Computed values

tetragonal CaY4Sb4Te in I4/mmm by GGA-PBEsol -> volume per atom 29 Å³/atom
triclinic NaGeS2 in P-1 by HSE06 -> volume per atom 25 Å³/atom
ZnGa2GeAs4 in I-4 by r²SCAN -> volume per atom 23 Å³/atom
tetragonal BaSrCu2TeSeF2 in P4/nmm by HSE06 -> volume per atom 21 Å³/atom
tetragonal indium antimonate in P4/m by r²SCAN -> volume per atom 15 Å³/atom
trigonal SrCd2Sb2 in P-3m1 by r2SCAN+rVV10 -> volume per atom 30 Å³/atom [experiment: volume 30.04 Å³/atom (diffraction)]
orthorhombic silicon mononitride in Cmc2_1 by HSE06 -> volume per atom 13 Å³/atom
IrAg27Al4 in Pm-3m by r²SCAN -> volume per atom 17 Å³/atom
monoclinic InV3O6 in C2/m by r2SCAN+rVV10 -> volume per atom 14 Å³/atom
trigonal Tl31Ga(P2O7)8 in P3, no spin by r²SCAN -> volume per atom 17 Å³/atom
Gd13Sc3O24 in R-3 by r²SCAN -> volume per atom 15 Å³/atom
triclinic copper tungstate in P-1 by HSE06 -> volume per atom 11 Å³/atom [experiment: volume 11.10 Å³/atom (diffraction)]